RbAg5 (P6/mmm)
functional: DFT (r2SCAN)
ρph(300 K) in the ab plane: 13.13 μΩ-cm
ρc (phonon-limited, 300 K): 6.066 μΩ-cm
electron-phonon coupling strength λ: 0.249
electron mean free path λ (300 K): 18.79 nm

Cu3Au-type Pt3Cd
functional: rev-vdW-DF2
N(E) within ~0.2 eV of EF: 1.021 states/eV per atom

double perovskite Ba2YSbO6 (Fm-3m, no. 225)
functional: DFT (r2SCAN)
atomic volume: 15.0 Å^3/atom

SnCu (R-3m)
functional: DFT (r2SCAN)
formation enthalpy: 0.21 eV per atom

NiAu2Zn3 (P4/mmm)
functional: WC
formation enthalpy: -0.26 eV per atom

magnesium oxide (P3m1, no. 156), +2.4% [1-100]/[11-20] shear strain
functional: revPBE0
calculated min. direct gap: 6.033 eV
experimental value: unstrained MgO (rock-salt, Fm-3m): band gap = 7.8 eV (approximate)

WMo2S4Te2 (Cm, no. 8)
functional: optB88-vdW
remark: doubtful: it includes the strain energy of another functional's geometry
formation enthalpy: -0.78 eV per atom

MoSSe (Cm), +2.25% biaxial strain in the (100) plane
functional: OFR2
calculated VBM–CBM gap: 0.58 eV
experimental value: MoSSe (P3m1): optical gap = 1.78 eV (film, 1 layer, 0 K, photoluminescence of the neutral exciton)

Y2Ni8SnGe (Immm, no. 71)
functional: hybrid DFT (HSE06)
N(E) within ~0.4 eV of EF: 0.465 states/eV per atom
highest phonon frequency at q = 0 for the cell used in the calculation: 316.5 1/cm

Sn3Si11 (R3m), on the lattice of Ge3Si11
functional: DFT-PBEsol
N(E) within ~0.4 eV of EF: 0.120 states/eV per atom

CuY3N2S2 (P-4m2, no. 115)
functional: DFT (r2SCAN)
directionally averaged hole effective mass (harmonic mean): 1.031 m₀

Hg5S4Te (R3m, no. 160)
functional: Stillinger-Weber (force field)
bulk modulus: 62 GPa